DFT results

orthorhombic YSc₂N₃ (Immm, no. 71) by GGA-PBE -> E_f -2.03 eV/atom
rhombohedral La₂MnFeO₆ (R3̄, no. 148), +2% uniaxial strain parallel to [0001] by GGA-PBE (remark: not the ground state) -> near-Fermi-level density of states (DOS, window half-width ≈ 0.2 eV) 0.279 states/eV per atom, spin polarization P close to the Fermi level -99.94 %, largest atomic spin magnetic moment 3.552 μB
hexagonal Na₆GeS (P6̄m2, no. 187), at a pressure of 2 GPa by GGA-PBE -> near-Fermi-level density of states (DOS, window half-width ≈ 0.2 eV) 0.262 states/eV per atom
orthorhombic TaMo (Cmmm, no. 65) by GGA-PBE (remark: without LO-TO splitting) -> highest optical phonon frequency at Γ 215 cm^-1
cubic rubidium aluminate (Fd3̄m, no. 227), +3% (110) biaxial strain by PET-OMAD-S (machine-learned potential) -> energy relative to the unstrained structure 16.43 meV per atom, average in-plane stress (tensile positive) 5.170 GPa
hexagonal ordered Si₀.₅Ge₀.₅ (P6̄m2, no. 187) by GGA-PBEsol (remark: without LO-TO splitting) -> highest optical phonon frequency at Γ 463 cm^-1 [experiment: Si0.5Ge0.5 (diamond-type random alloy, Fd-3m): highest zone-centre phonon = 490 cm⁻¹ (film, 300 K, Raman scattering)]
orthorhombic ordered Ga₀.₁₂₅Al₀.₈₇₅N (Pmm2, no. 25), +1.5% uniaxial strain parallel to [001] by GGA-PBEsol -> energy relative to the unstrained structure 1.301 meV per atom, σ_uniaxial (tensile > 0) 2.733 GPa
triclinic Ba₄Hf₃ZrS₁₂ (P1̄, no. 2), -3% uniaxial strain parallel to [001] by GGA-PBEsol -> conduction-band effective mass 0.29 m_e
cubic CsS₂O₆ (Fd3̄m, no. 227) by PBE+D3 (remark: doubtful: it includes the strain energy of another functional's geometry) -> E_f -0.69 eV/atom
monoclinic Si₈C₇Ge (Pm, no. 6), -1% (001) biaxial strain by PET-OMAD-S (machine-learned potential) -> energy relative to the unstrained structure 3.139 meV per atom, average in-plane stress (tensile positive) -4.575 GPa
hexagonal Ca₃Ag₃PBi₂ (P6̄, no. 174) by PET-OMat-S (machine-learned potential) -> Voigt–Reuss–Hill shear modulus 24.92 GPa, isotropic Young's modulus in the Voigt–Reuss–Hill (VRH) scheme 64.00 GPa, C11 78.14 GPa, C12 31.25 GPa, C13 36.19 GPa, C33 82.10 GPa
cubic barium monoselenide (Fm3̄m, no. 225), cell parameters taken from BaS by WC -> Voigt–Reuss–Hill shear modulus 26.72 GPa, isotropic Young's modulus in the Voigt–Reuss–Hill (VRH) scheme 70.11 GPa, C11 150.3 GPa, C12 17.97 GPa, C44 13.01 GPa
AgO4I (I-42m), +0.5% biaxial strain in the (001) plane by MACE-MPA-0+D3(BJ) (machine-learned potential) -> energy relative to the unstrained structure 0.092 meV per atom, average in-plane stress (tensile positive) 0.191 GPa
tetragonal Sr₂ZrIrO₆ (P4/mmm, no. 123) by GGA-PBE -> E_f -2.40 eV/atom
tetragonal SrFe₂ZrO₆ (P4/mmm, no. 123) by SevenNet-0 (machine-learned potential) -> lowest optical phonon frequency at Γ (imaginary shown as negative) -268.2 cm^-1
CsBiF4 (R-3m), at 6 GPa by r²SCAN -> calculated band-gap energy 5.17 eV
cubic ordered ZnTe₀.₂₅Se₀.₇₅ (P4̄3m, no. 215) by PBEsol+D3 -> hole eff. mass (directional harmonic avg.) 0.184 m_e
cubic ScHfFe₄ (F4̄3m, no. 216) by PET-OMat-S (machine-learned potential) -> volume per atom 14.1 Å³/atom
L11 NiCu (R-3m) by DFT-LDA (remark: doubtful) -> near-Fermi-level density of states (DOS, window half-width ≈ 0.2 eV) 0.797 states/eV per atom
tetragonal Sn₂SrCaTi₄O₁₂ (I4/mmm, no. 139) by MACE-MPA-0 (machine-learned potential) -> volume per atom 12.3 Å³/atom
monoclinic Ga₂GeSiO₇ (Cm, no. 8) by GGA-PBE -> volume per atom 11.5 Å³/atom
rhombohedral LaBiFe₂O₆ (R3, no. 146) by SevenNet-0 (machine-learned potential) (remark: without LO-TO splitting) -> highest optical phonon frequency at Γ 600 cm^-1
monoclinic RuMn₃O₈ (Pm, no. 6), +0.8% uniaxial strain parallel to [100] by GGA-PBEsol (remark: not the ground state; doubtful) -> total magnetic moment per atom 0.59 μB per atom
monoclinic In₂Ga₄PAs₅ (Pm, no. 6), +0.8% (001) biaxial strain by GGA-PBE -> a-axis lattice constant 7.241 Å, lattice parameter b 4.175 Å, unit-cell parameter c 10.09 Å, density 4.976 g/cm³, average nearest-neighbor distance 2.489 Å, distance from arsenic to the closest atom in its first coordination shell 2.464 Å